DFT-PBEsol predicts that K₂Li₄LuSb₄Sc (C2/m) has a volume of 25.5 Å^3/atom.
TPSS predicts that BaCa₂NP (P4/mmm) (P = 4.5 GPa) has a volume of 23.1 Å^3/atom.
DFT-r2SCAN predicts that Cu₂MnS₃SeSi (Cm) (P = 5 GPa) has a volume of 18.1 Å^3/atom.
DFT-PBEsol predicts that As₅SY₆ (C2/m) has a volume of 23.2 Å^3/atom.
r2SCAN+D3(BJ) predicts that C₁₈H₁₀Cl₂Bi₂ (P2₁/c) has a volume of 13.5 Å^3/atom.
HSE06+D3(BJ) gives C₆H₁₅N₃O₇ (P2₁) a volume of 8.7 Å^3/atom. When it is measured, the volume is 8.63 Å³/atom (98 K, diffraction).
rev-vdW-DF2 predicts that Cl₆LuRb₂Tl (P4/mmm) has a volume of 35.5 Å^3/atom.
DFT-PBEsol gives Nb6FeSn2 (P-62m) a volume of 17.8 Å^3/atom.